Within PET-OMat-S (machine-learned potential), trigonal PbGa$_{2}$H$_{2}$ (P$\bar{3}$m1) is found to have a K$_{0}$ of 40 GPa.

hexagonal RbZrBr$_{3}$ (P6$_{3}$/mmc) (applied [1$\bar{1}$00]–[11$\bar{2}$0] shear of +4.5%) was studied in DFT (PBEsol), where its N(E) within ~0.2 eV of E$_{F}$ equals 0.469 states/eV per atom, its strain energy E$_{s}$ equals 0.915 meV per atom and its τ$_{shear}$ equals 0.239 GPa.

orthorhombic MgSiP$_{2}$ (Pna2$_{1}$) was studied in DFT-LDA, where its electron band mass equals 0.52 m₀.

Within DFT (PBEsol), rhombohedral Zr$_{3}$NbC$_{4}$ (R$\bar{3}$m) (+2% biaxial (0001) strain at constant perpendicular cell length) is found to have a N(E) within ~0.2 eV of E$_{F}$ of 0.277 states/eV per atom, a strain energy E$_{s}$ of 17.89 meV per atom and an average in-plane stress (σ$_{xx}$ + σ$_{yy}$)/2 (tensile > 0) of 11.40 GPa.

Within r2SCAN meta-GGA, tetragonal Ba$_{2}$TiSnO$_{6}$ (P4/mmm) is found to have a volume per atom of 13.5 A^3/atom.

Within r2SCAN meta-GGA, a free-standing 2D crystal of SnTaVS$_{6}$ (remark: doubtful: it includes the strain energy of another functional's geometry) is found to have a formation energy from the elements of -0.82 eV per atom.

Within SevenNet-0 (machine-learned potential), cubic SrPb$_{3}$ (Pm$\bar{3}$m) (under biaxial strain of -1% in the (001) plane) is found to have a volume per atom of 31.8 A^3/atom. Experimentally, unstrained SrPb3 (P4/mmm) has a volume of 30.84 Å³/atom (diffraction).

A sheet of HfSTe was studied in DFT (PBE) (remark: doubtful), where its electron work function equals 4.69 eV.

Within DFT (PBEsol), YNbC2 (R-3m) is found to have an a of 3.276 Å, a cell parameter along the c axis of 16.63 Å, a volumetric mass density of 6.634 g/cm^3 and a mean nearest-neighbour (NN) spacing of 2.298 Å.

Within DFT (PBEsol), orthorhombic ZrTa$_{7}$Si$_{8}$ (Amm2) is found to have a volume per atom of 15.9 A^3/atom.

Within PET-OMat-S (machine-learned potential), rhombohedral In$_{5}$N$_{2}$Sb$_{3}$ (R3m) is found to have a volume per atom of 27.2 A^3/atom.

AgLiS (Cmcm) was studied in DFT (PBEsol), where its K$_{0}$ equals 23 GPa.

hexagonal Nd$_{7}$Ni$_{5}$In$_{6}$Ge$_{3}$ (P$\bar{6}$) was studied in DFT (PBE), where its a equals 11.44 Å and its cell parameter along the c axis equals 4.146 Å.

Within MACE-MPA-0 (machine-learned potential), orthorhombic KBiHf$_{2}$O$_{6}$ (Pmm2) is found to have a minimum optical phonon frequency ω$_{min}$ at the Γ point (imaginary modes negative) of -37.42 cm^-1.

triclinic InGaAl₂S₅O (P1) (+3% isotropic strain within the (001) plane) was studied in HSE06 hybrid DFT, where its calculated min. direct gap equals 2.175 eV.

Within DFT (PBEsol), hcp Sr (P63/mmc) is found to have a volume per atom of 52.3 A^3/atom. As measured, Sr (Fm-3m) has a volume of 56.32 Å³/atom (diffraction).